{"formula": "ZrSn2S5Se", "sg": "P3m1, No. 156", "case": "biaxially strained by +0.8% in the (0001) plane", "xc": "PET-OMat-S+D3(BJ) (machine-learned potential)", "remark": "without LO-TO splitting", "maximum zone-center phonon frequency (no LO-TO splitting) [1/cm]": 344}
{"formula": "HfSiC2", "sg": "Pmn21", "xc": "GGA-PBEsol", "K_0 [GPa]": 213}
{"formula": "tin mercury selenide (SnHgSe2)", "sg": "P63mc, No. 186", "xc": "r2SCAN+rVV10", "theoretical density [g cm⁻³]": 6.792, "average nearest-neighbor distance [Å]": 2.705, "a-axis length [Å]": 4.151, "length of lattice vector c [Å]": 15.64, "mean Hg-site bond distance (CN = 4) [Å]": 2.665}
{"formula": "Cd3Hg3Se5Te", "sg": "P3m1, No. 156", "xc": "DFT-LDA", "remark": "doubtful: it includes the strain energy of another functional's geometry", "formation enthalpy [eV/atom]": -0.3}
{"formula": "Ti3RhNi2 intermetallic", "sg": "P4/mmm, No. 123", "xc": "SevenNet-l3i5 (machine-learned potential)", "C44 [GPa]": 36.57, "VRH Poisson's ratio": 0.428}
{"formula": "ordered HfRhAs0.5P0.5", "sg": "P-4m2, No. 115", "xc": "r2SCAN meta-GGA", "remark": "doubtful", "static relative permittivity": 20}
{"formula": "BaAl2Se2Te2", "sg": "Cccm, No. 66", "xc": "rev-vdW-DF2", "hole effective mass (harmonic mean over directions) [m₀]": 0.667}
{"formula": "lutetium indium nitride (Lu3InN)", "sg": "Pm-3m, No. 221", "case": "lattice fixed to that of Sc3InN", "xc": "HSE06 hybrid DFT", "electronic DOS in a window of about ±0.2 eV centered on the Fermi energy [states/eV per atom]": 0.267}
{"formula": "strontium tantalum oxide (SrTa2O6)", "sg": "P4/mmm, No. 123", "experiment": "SrTa2O6 (Pnma): band gap = 4.4 eV (powder, diffuse-reflection absorption spectroscopy)", "xc": "r2SCANh", "computed band gap E_g [eV]": 3.4}
{"formula": "TiZn2Sn intermetallic", "sg": "P4/mmm, No. 123", "xc": "HSE06 hybrid DFT", "computed band gap E_g [eV]": 0.0}
{"formula": "Cd2Mg3ZnS2Se4", "sg": "P1", "xc": "PET-MAD-S 1.6+D3(BJ) (machine-learned potential)", "Hill shear modulus [GPa]": 18.97, "Hill Young's modulus E_H [GPa]": 51.10, "highest Γ-point phonon frequency of the simulation cell [1/cm]": 361.9, "mixing enthalpy with respect to Imm2 CdZn2SSe2 and Imm2 CdMg2SSe2 [meV per atom]": 4.525, "VRH Poisson's ratio": 0.347, "v_L (polycrystal) [km/s]": 4.421}
{"formula": "magnesium gallium niobium oxide (Mg4GaNbO8)", "sg": "F-43m, No. 216", "xc": "HSE06+BSE", "electron–hole binding energy of the lowest direct excitonic state [eV]": 0.940, "n_BSE(589 nm)": 1.949}
{"formula": "Lu2NS", "sg": "P63/mmc, No. 194", "xc": "r2SCAN meta-GGA", "theoretical density [g cm⁻³]": 10.12, "average nearest-neighbor distance [Å]": 2.461, "a-axis length [Å]": 3.496, "length of lattice vector c [Å]": 12.27, "mean Lu-site bond distance (CN = 3) [Å]": 2.377}
{"formula": "sodium vanadium iodide (NaVI3)", "sg": "P63/mmc, No. 194", "xc": "r2SCAN meta-GGA", "remark": "not the ground state; without LO-TO splitting", "maximum zone-center phonon frequency (no LO-TO splitting) [1/cm]": 232}
{"formula": "MgMn2Au2Sn intermetallic", "sg": "Imm2, No. 44", "xc": "r2SCAN meta-GGA", "remark": "not the ground state", "formation enthalpy [eV/atom]": -0.1}
{"formula": "LaZn3", "sg": "P63/mmc", "case": "on the lattice of LaAl3", "xc": "r2SCAN meta-GGA", "average nearest-neighbor distance [Å]": 2.871, "mean Zn-site bond distance (CN = 6) [Å]": 2.776}
{"formula": "BSiPN4", "sg": "R3, No. 146", "case": "(10-10) in-plane biaxial strain of +4.5%, no out-of-plane cell relaxation", "xc": "r2SCAN meta-GGA", "static relative permittivity": 7}
{"formula": "As4S5", "sg": "P21/m, No. 11", "xc": "HISS+SOC", "computed band gap E_g [eV]": 2.6}
{"formula": "tin hafnium oxide (SnHfO3)", "sg": "R3m, No. 160", "xc": "r2SCAN-L", "hole effective mass (harmonic mean over directions) [m₀]": 0.960}
{"formula": "Sr3Al2As3P", "sg": "C2, No. 5", "case": "uniaxial [100] strain of +1.2%", "xc": "r2SCAN meta-GGA", "strain energy [meV per atom]": 0.947, "uniaxial stress (tension positive) [GPa]": 0.949}
{"formula": "MgSc2SiO6", "sg": "I4/m", "xc": "HSE06 hybrid DFT", "formation enthalpy [eV/atom]": -3.1}
{"formula": "rhombohedral Sb2Te3", "case": "uniaxial [1-100] strain of -0.8%", "xc": "HSE06+D3(BJ)", "computed minimum direct energy gap [eV]": 0.150, "strain energy [meV per atom]": 0.434, "uniaxial stress (tension positive) [GPa]": -0.562}
{"formula": "Ga3BP4", "sg": "P-4m2, No. 115", "xc": "r2SCAN meta-GGA", "K_0 [GPa]": 102}
{"formula": "BaSrCaFeSe6", "sg": "F-43m, No. 216", "xc": "r2SCAN+rVV10", "remark": "doubtful: it includes the strain energy of another functional's geometry", "formation enthalpy [eV/atom]": -1.2}
{"formula": "ruthenium germanide (RuGe)", "sg": "P6/mmm, No. 191", "xc": "HSE06 hybrid DFT", "remark": "without LO-TO splitting", "maximum zone-center phonon frequency (no LO-TO splitting) [1/cm]": 310}
{"formula": "AgSn5 intermetallic", "sg": "Cmmm, No. 65", "xc": "GGA-PBEsol", "K_0 [GPa]": 58}
{"formula": "LaHgAsO", "sg": "P4/nmm, No. 129", "xc": "HSE06 hybrid DFT", "V/N [Å³/atom]": 21}
{"formula": "TaAsO5", "sg": "P4/nmm", "case": "-3.6% uniaxial strain along [110], other dimensions held", "xc": "r2SCAN+rVV10", "computed band gap E_g [eV]": 4.3}
{"formula": "chalcopyrite ZnSiN2", "case": "biaxially strained by +1% in the (110) plane", "xc": "r2SCAN meta-GGA", "strain energy [meV per atom]": 2.865, "average in-plane stress (σ_xx + σ_yy)/2 (tensile > 0) [GPa]": 4.441}
{"formula": "rhombohedral Sb", "case": "(11-20) in-plane biaxial strain of +1%, no out-of-plane cell relaxation", "xc": "GGA-PBEsol", "minimum optical phonon frequency ω_min at the Γ point (imaginary modes negative) [1/cm]": 93.08}
{"formula": "chalcopyrite AgGaS2", "experiment": "band gap = 2.7 eV (300 K, thermal gap)", "xc": "GGA-PBEsol", "computed band gap E_g [eV]": 1.0}
{"formula": "ordered In0.25Al0.75Sb0.5P0.5", "sg": "P3m1, No. 156", "case": "uniaxial [1-100] strain of +1.5%", "xc": "DD-RSH-CAM", "computed minimum direct energy gap [eV]": 0.677}